Computed values

At the hybrid DFT (HSE06) level, BaHgZn$_2$Ga in Imm2 (at a pressure of 2 GPa) shows a density of states N(E) averaged over approximately E$_F$ ± 0.2 eV of 0.438 states/eV per atom.
At the DFT-PBEsol level, Mn$_2$Ru$_4$Al$_3$In$_3$ in I4/mmm shows an elastic stiffness constant C$_{13}$ of 136.4 GPa, an elastic stiffness constant C$_{33}$ of 220.7 GPa, an elastic stiffness constant C$_{44}$ of 70.65 GPa, a largest atomic spin magnetic moment of 3.007 μ_B, a Hill-averaged Poisson ratio of 0.321 and a longitudinal sound speed in the polycrystalline material of 5.255 km/s.
According to hybrid DFT (HSE06), V$_3$B$_4$ in Immm (lattice parameters set to Mo$_3$B$_4$ values) has a theoretical band-gap energy of 0.00 eV.
At the BEEF-vdW level, CaCu in Pm-3m shows a density of states N(E) averaged over approximately E$_F$ ± 0.2 eV of 0.811 states/eV per atom, an average v$_F$ of 5.664 10⁵ m/s, a Drude ħω_p (rms average over x, y and z) of 6.169 eV and a direction-averaged ρλ of 9.028 10⁻¹⁶ Ω m².
According to DFT (r2SCAN), ordered Mg$_{0.5}$Cd$_{0.5}$O in R3m (+2.4% (0001) biaxial strain) has a theoretical min. direct gap of 1.210 eV.
At the DFT-PBEsol level, Mg2SnSiP4 in I-4 shows a frequency of the lowest Γ-point optical mode (negative values denote imaginary frequencies) of 96.63 cm⁻¹, an average ε$_∞$ of 9.150, an average lattice thermal conductivity at 300 K of 12.39 W m-1 K-1, an in-plane (⊥ c) lattice thermal conductivity at 300 K of 12.51 W m-1 K-1, a κ$_{ph}$ ∥ c at 300 K of 12.17 W m-1 K-1 and a directionally averaged lattice thermal conductivity at 300 K without isotope scattering of 12.84 W m-1 K-1.
According to DFT-PBEsol, Ba$_2$CN$_2$O in R-3m has a ΔE$_f$ of -1.40 eV/atom.
At the optB86b-vdW level, ZrTiPd in P4/mmm shows a volume per atom of 17.8 A^3/atom.
At the hybrid DFT (HSE06) level, Cu3Co4Ge2 in P-3m1 shows a density of states N(E) averaged over approximately E$_F$ ± 0.2 eV of 0.273 states/eV per atom, a spin polarisation in the vicinity of the Fermi level of -23.97 % and a largest atomic spin magnetic moment of 1.976 μ_B.
According to rev-vdW-DF2, IrAl$_5$ in Pmmm has a theoretical band-gap energy of 0.00 eV.
At the DFT-PBEsol level, tetragonal scheelite BiVO4 in I41/a (+1.5% biaxial strain in the (110) plane) shows a volume per atom of 12.8 A^3/atom. When unstrained BiVO4 (Pbcn) is measured, the volume is 13.51 Å³/atom (diffraction).
At the DFT (r2SCAN) level, YNi$_2$B$_2$C in I4/mmm (+2.4% (100) biaxial strain) shows a volume per atom of 11.0 A^3/atom.
According to rSCAN, Pb$_3$S$_2$BrCl in Cm has a volume per atom of 32.4 A^3/atom.
At the GAM level, Y$_2$Ag$_3$ in I4/mmm shows a ΔE$_f$ of -0.11 eV/atom.
According to hybrid DFT (HSE06), Na$_2$YCuI$_5$Br in P1 has a theoretical band-gap energy of 3.85 eV.
According to hybrid DFT (HSE06), GaAl5P6 in Pmm2 (on the lattice of GaAl5As6) has a theoretical band-gap energy of 2.46 eV.
According to PET-OMat-S (machine-learned potential), CsVBr$_6$ in C2/m has a shear modulus (VRH average) of 3.51 GPa, an E$_{Hill}$ of 8.67 GPa, a Hill-averaged Poisson ratio of 0.235, a longitudinal sound speed in the polycrystalline material of 1.689 km/s, a speed of sound (shear waves, polycrystal) of 0.994 km/s and a Debye temperature derived from elastic moduli of 96.92 K.
At the DFT (r2SCAN) level, Al$_3$AsSb$_2$ in Imm2 shows a volume per atom of 27.2 A^3/atom.
At the DFT-PBEsol level, cubic spinel MgV$_2$O$_4$ (+0.8% axial strain in the [001] direction) (remark: not the ground state; without LO-TO splitting) shows a highest Γ-point phonon frequency of 672 cm⁻¹.
At the PBEsol+D3 level, Li$_3$Ga$_3$SSe$_5$ in Cm shows a density of states N(E) averaged over approximately E$_F$ ± 0.4 eV of 0.451 states/eV per atom.
According to r2SCAN+SOC, NiO in R-3m (-2.25% axial strain in the [11-20] direction) has a magnetization M of 0.00 μB/atom.
According to hybrid DFT (HSE06), Ba2VO4 in I4/mmm has a magnetization M of 0.14 μB/atom.
According to PET-MAD-S 1.6 (machine-learned potential), ordered In$_2$Se$_{2.5}$S$_{0.5}$ in Pm has a ΔE$_f$ of -0.69 eV/atom.
According to DFT-PBEsol, W2Nb4C5Si in P3m1 has a density of states N(E) averaged over approximately E$_F$ ± 0.4 eV of 0.532 states/eV per atom, a shear modulus (VRH average) of 141.3 GPa, an E$_{Hill}$ of 364.2 GPa, an elastic stiffness constant C$_{11}$ of 467.8 GPa, an elastic stiffness constant C$_{12}$ of 201.6 GPa and an elastic stiffness constant C$_{13}$ of 158.1 GPa.
At the hybrid DFT (HSE06) level, trigonal BaSi$_2$ in P-3m1 (+1.2% axial strain in the [0001] direction) shows a volume per atom of 25.6 A^3/atom. When unstrained BaSi2 (P-3m1) is measured, the volume is 25.20 Å³/atom (diffraction).
According to HSE06+D3(BJ), NbBTe in R-3m has a ΔE$_f$ of -0.74 eV/atom.
At the optPBE-vdW level, SrMgIn$_2$ in Fm-3m shows a frequency of the lowest Γ-point optical mode (negative values denote imaginary frequencies) of 72.52 cm⁻¹.
According to r2SCAN+SOC, VMoN in Imma has a density of states N(E) averaged over approximately E$_F$ ± 0.2 eV of 0.459 states/eV per atom.
At the PET-MAD-S 1.6 (machine-learned potential) level, ordered Ge$_{0.7}$Sn$_{0.3}$ in Imm2 shows a bulk modulus K of 53 GPa.
According to MACE-MPA-0 (machine-learned potential), WMo2Cr in F-43m (-2.25% biaxial strain in the (001) plane, other dimensions held) has a strain energy per atom of 39.36 meV atom⁻¹ and a mean in-plane normal stress in the tension-positive convention of -20.24 GPa.
According to SCAN+rVV10, ilmenite-type ZnSiO$_3$ has a ΔE$_f$ of -2.47 eV/atom. As measured, ZnSiO3 (phase not stated) has a formation enthalpy of -2.612 eV/atom (298 K).
According to DFT (r2SCAN), Mn$_3$Al$_2$Sn in P-3m1 has a magnetization M of 1.61 μB/atom.